According to HSE06, NdMnPO (1 0 2) (P4/nmm) (MnO termination above P, from the bulk band edges) (remark: 4f levels left out) has a VBM depth below vacuum of 4.28 eV.
At the r2SCAN level, calcium carbonate (1 0 -1) (P-1) (2 O termination above C, from the bulk band edges) shows a VBM depth below vacuum of 6.69 eV.
At the HSE06 level, the (11-1) surface of PbBiO(AsO4) (C2/m) (ending in Pb over O, from the bulk band edges) shows a VBM depth below vacuum of 6.38 eV.
According to HSE06, Gd2W4O15 (0 1 1) (P2_1/c) (O termination above 2 O, from the bulk band edges) has a VBM depth below vacuum of 8.94 eV.
At the r2SCAN level, Sr2BiIrO6 (0001) (R-3) (half a layer of Bi termination above Sr, from the bulk band edges) shows a VBM depth below vacuum of 3.32 eV.
According to r2SCAN+rVV10, CsCdAuS2 (0 1 0) (Cmme) (half a layer of Cs termination above S, from the bulk band edges) has a VBM depth below vacuum of 2.78 eV.
At the r2SCAN+rVV10 level, BaLaBi2S6 (0 1 0) (P2_1/c) (BaS termination above BaS, from the bulk band edges) shows a VBM depth below vacuum of 4.05 eV.
According to r2SCAN+rVV10, orthorhombic silicon phosphide (0 0 1) (Cmc2_1) (P termination above 2 P, from the bulk band edges) has a VBM depth below vacuum of 5.49 eV.
According to HSE06, the (010) surface of CrAsO4 (Pnma) (ending in half a plane of Cr over O, from the bulk band edges) has a VBM depth below vacuum of 6.85 eV.
At the HSE06 level, magnesium bromide (10-10) (P-3m1) (Br termination above Mg, from the bulk band edges) shows a VBM depth below vacuum of 8.24 eV.
According to HSE06, the (011) surface of YAgHfS4 (Imma) (ending in half a plane of Y over Ag, from the bulk band edges) has a VBM depth below vacuum of 4.60 eV.
According to r2SCAN, AgZn2GaSe4 (1 1 0) (I-42m) (AgGaSe2 termination above Se, from the bulk band edges) has a VBM depth below vacuum of 5.72 eV.
At the r2SCAN+U level, CaVO2 (01-15) (R-3m) (half a layer of O termination above half a layer of V, half a layer of O and Ca, from the bulk band edges) shows a VBM depth below vacuum of 3.70 eV.
At the r2SCAN level, the (01-15) surface of BaSr2V2O8 (R-3m) (ending in 3 O over O, from the bulk band edges) shows a VBM depth below vacuum of 6.90 eV.
According to r2SCAN, calcium stannate (0 1 0) (Pnma) (O termination above Sn, from the bulk band edges) has a VBM depth below vacuum of 6.71 eV. When CaSnO3 (Pnma) is measured, the ionisation energy is 8.305 eV (film, 12 nm, in situ UPS).
According to r2SCAN, CuZnF4 (1 1 0) (C2/c) (F termination above half a layer of Cu and F, from the bulk band edges) has a VBM depth below vacuum of 7.46 eV.
According to r2SCAN, MgZnO2 (10-10) (P3m1) (MgO termination above ZnO, from the bulk band edges) has a VBM depth below vacuum of 5.20 eV.
According to r2SCAN+U, MnCrGeO6 (1 0 1) (P4_2nm) (O termination above Cr, O, O and Mn, from the bulk band edges) has a VBM depth below vacuum of 7.77 eV.
At the HSE06 level, AgMg2InSe4 (0 0 1) (Cm) (Se termination above Mg, from the bulk band edges) shows a VBM depth below vacuum of 6.70 eV.
At the HSE06 level, huntite-type holmium aluminum borate (11-23) (O (out of Al2BO) termination above half a layer of B, Ho, half a layer of O, O, O (out of 3 O), AlBO (out of Al2BO), 2 O, half a layer of O and Al, from the bulk band edges) (remark: 4f levels left out) shows a VBM depth below vacuum of 8.43 eV.
At the HSE06 level, Lu2WO6 (0 1 3) (P2/c) (half a layer of O termination above O, from the bulk band edges) shows a VBM depth below vacuum of 7.97 eV.
According to HSE06, YAgTeS (10-11) (R-3m) (Te termination above Ag, from the bulk band edges) has a VBM depth below vacuum of 5.77 eV.
According to r2SCAN+rVV10, the (010) surface of Ag2SnTeS2 (Imm2) (ending in Ag over S, from the bulk band edges) has a VBM depth below vacuum of 5.31 eV.
At the HSE06 level, the (311) surface of half-Heusler ScPtSb (F-43m) (ending in half a plane of Sc over Sb, from the bulk band edges) shows a VBM depth below vacuum of 3.55 eV.